{"formula": "Na2YBiO4", "sg": "P2/m", "xc": "r2SCAN", "calculated band gap [eV]": 2.58}
{"formula": "Cd7Se6Te", "sg": "R3m", "xc": "Stillinger-Weber (force field)", "volume [Å³/atom]": 28.5}
{"formula": "AgPdAu6", "sg": "I4/mmm", "xc": "r2SCAN", "formation energy [eV/atom]": -0.07}
{"formula": "Sr2Cu", "sg": "I4/mmm", "case": "on the lattice of Sr2Au", "xc": "LDA", "remark": "doubtful", "density of states within about 0.2 eV of the Fermi level [states/eV per atom]": 0.968, "mean Fermi velocity [10⁵ m/s]": 3.908}
{"formula": "orthorhombic Sb2S3", "xc": "rev-vdW-DF2", "remark": "doubtful: it includes the strain energy of another functional's geometry", "formation energy [eV/atom]": -0.39, "experimental value": "formation enthalpy -0.3145 eV/atom (298 K, EMF of concentration cells)"}
{"formula": "CdIn2SiO6", "sg": "R3", "case": "+2.25% biaxial strain in the (0001) plane", "xc": "EV93", "calculated smallest direct gap [eV]": 1.816}
{"formula": "CaZrPt2", "sg": "P4/mmm", "xc": "HSE06", "remark": "doubtful: it includes the strain energy of another functional's geometry", "formation energy [eV/atom]": -1.08}
{"formula": "Li2PbS3", "sg": "Imm2", "xc": "PBEsol", "remark": "without LO-TO splitting", "highest zone-center phonon frequency [cm-1]": 401}
{"formula": "Hf2SnSb3", "sg": "P-4m2", "xc": "N12", "lowest optical phonon at the zone centre (negative if imaginary) [cm⁻¹]": 70.66}
{"formula": "AlB2-type WB2", "sg": "P6/mmm", "xc": "r2SCAN+D3(BJ)-ATM+SOC", "volume [Å³/atom]": 8.7, "experimental value": "volume 8.03 Å³/atom (diffraction)"}
{"formula": "ScAlO3", "sg": "P21/m", "case": "-3% biaxial strain in the (100) plane", "xc": "PBEsol", "volume [Å³/atom]": 11.5, "experimental value": "unstrained ScAlO3 (Pnma): volume 9.30 Å³/atom (293 K, diffraction)"}
{"formula": "CaMg5P4", "sg": "P-3m1", "case": "+2.4% biaxial strain in the (0001) plane", "xc": "r2SCAN+D3(BJ)-ATM", "calculated smallest direct gap [eV]": 2.310}